Computed values

Cd2SnSiN4 (Pc, monoclinic), shear strain of +3% between the [010] and [001] directions | PBE | mean electron mass 0.13 m_e
PZT 50/50 (Pmm2, orthorhombic), uniaxial [010] strain of -4.5% | SevenNet-0 (machine-learned potential) | energy relative to the unstrained cell 9.810 meV/atom | uniaxial stress, positive in tension -4.140 GPa
rutile TiO2 (P42/mnm), +2% uniaxial strain along [001] | r2SCAN | calculated smallest direct gap 2.127 eV; vs experiment: unstrained TiO2 (rutile, P42/mnm): smallest direct gap 3.2 eV
LaCuTi2O6 (P4/mmm, tetragonal) | r²SCAN+D3(BJ) (remark: doubtful) | mean electron mass 0.66 m_e
HfP2S6 (Fdd2, orthorhombic) | PBEsol (remark: doubtful) | mean electron mass 1.69 m_e
GeBi2Te4, two-dimensional crystal, isotropic in-plane strain of +2% | PBE (remark: doubtful) | ionization energy 5.38 eV
KRbFe4As4 (Cmmm) | PBE | volume 20.4 Å³/atom
Ge2Sb2S5 (Cm), +2% biaxial strain in the (001) plane, other dimensions held | PBEsol | energy relative to the unstrained cell 5.809 meV/atom | mean in-plane stress, positive in tension 2.086 GPa
cesium copper trichloride (C2221, orthorhombic), +1% (001) biaxial strain | HSE06 | calculated band gap 0.74 eV; vs experiment: CsCuCl3 (hexagonal, P6122): optical gap 2.2 eV (film, 298 K, direct, UV-Vis Tauc plot)
spinel MgRh2O4 | PBEsol | calculated smallest direct gap 1.048 eV
zinc-blende Sn0.5Ge0.5, at 6 GPa | PBEsol (remark: without LO-TO splitting) | top optical phonon 257 cm-1
B-niobium pentoxide (C2/c, monoclinic), uniaxial [100] strain of -1.5% | PBEsol | calculated smallest direct gap 2.812 eV; vs experiment: unstrained Nb2O5 (orthorhombic T-phase, Pbam): band gap 3.42 eV (powder, UV-vis spectroscopy)
ScAlO3 (Pm-3m) | rigid-ion Morse (force field) | bulk modulus 186 GPa; vs experiment: ScAlO3 (Pnma): bulk modulus 218 GPa (isothermal equation of state from diffraction to 5.2 GPa)
SrCaMoWO8 (I-4, tetragonal), +2% (001) biaxial strain | PET-MAD-S 1.6 (machine-learned potential) | volume 14.1 Å³/atom
RbPb2Cl5 (I4/mcm, tetragonal), at 3 GPa | PBEsol | volume 24.7 Å³/atom
B2 ScMg (Pm-3m, cubic) | PET-OMat-S (machine-learned potential) | shear modulus (Hill average) 23.34 GPa | Young's modulus (Hill average) 60.05 GPa | elastic constant C11 56.20 GPa | elastic constant C12 42.24 GPa | elastic constant C44 49.15 GPa | Poisson's ratio (Hill average) 0.287
ordered Sn1.5Si1.5N4 (C2, monoclinic) | PBEsol | mean electron mass 0.25 m_e
Mg2TiSnO6 (R3, rhombohedral), -3.6% (10-10) biaxial strain | PET-MAD-S 1.6 (machine-learned potential) | energy relative to the unstrained cell 26.87 meV/atom | mean in-plane stress, positive in tension -11.47 GPa
Pb3S2Se (I4/mmm, tetragonal), uniaxial [001] strain of +0.5% | r2SCAN | volume 27.7 Å³/atom
A15 V3Pt (Pm-3n) | PBE | volume 13.9 Å³/atom; vs experiment: volume 13.89 Å³/atom (diffraction)
θ-Al2Cu | EAM (force field) | volume 15.8 Å³/atom; vs experiment: volume 14.96 Å³/atom (diffraction)
zirconium monosulfide (P4/nmm, tetragonal), -2.25% (001) biaxial strain | SevenNet-l3i5 (machine-learned potential) | volume 17.8 Å³/atom; vs experiment: unstrained ZrS (P4/nmm): volume 19.88 Å³/atom (diffraction)
MgZnSi2O6 (R3, rhombohedral), +1.5% (10-10) biaxial strain | MACE-MPA-0 (machine-learned potential) | volume 9.4 Å³/atom
ZrGeSiO6 (P2, monoclinic) | PBE | energy of formation -2.48 eV/atom
ordered Ge0.75Si0.25 (Pmn21, orthorhombic), uniaxial [001] strain of +0.75% | Tersoff (force field) | energy relative to the unstrained cell 0.541 meV/atom | uniaxial stress, positive in tension 1.071 GPa
As4S4TeSe (Imm2), +1.5% uniaxial strain along [100] | r²SCAN+D3(BJ) | lattice constant a 6.389 Å | lattice constant b 6.348 Å | lattice constant c 14.15 Å | density 3.671 g/cm³ | mean distance to the nearest neighbour 2.334 Å | shortest distance from As to its first shell of neighbours 2.262 Å
Ir7Pt (Cmmm, orthorhombic), -1.2% (010) biaxial strain | PET-OMAD-S (machine-learned potential) | energy relative to the unstrained cell 9.210 meV/atom | mean in-plane stress, positive in tension -8.943 GPa
ZrPCl (P3m1), +1.6% biaxial strain in the (0001) plane | PBE+D3(BJ) | lowest optical phonon at the zone centre (negative if imaginary) 129.6 cm⁻¹ | mean electronic relative permittivity 9.586 | long-wavelength refractive index (mean over directions) 3.096
ZrTiCrN3 (P3m1) | PBEsol (remark: not the ground state) | net moment 0.32 μB/atom
Co3Ag (Pmmm, orthorhombic), -3% (001) biaxial strain | PET-OMat-S (machine-learned potential) | volume 12.5 Å³/atom
Mo3ReS8 (P-6m2, hexagonal), uniaxial [1-100] strain of -4.5% | PBE+D3(BJ) | volume 16.7 Å³/atom
CuSe (P4/nmm), +1.6% uniaxial strain along [110], other dimensions held | PBE+D3(BJ) | mean distance to the nearest neighbour 2.428 Å | shortest distance from Cu to its first shell of neighbours 2.428 Å | longest distance from Cu to its first shell of neighbours 2.665 Å